| Crystal | Symmetry | observed | Theory | Average volume per atom [A^3/atom] |
|---|---|---|---|---|
| beta-trisilicon tetranitride | P6_3/m, no. 176 | volume 10.39 Å³/atom (150 K, diffraction) | r2SCAN+D4 | 10.3 |
| GaAl2NSb2 | P3m1, no. 156 | - | WC | 22.6 |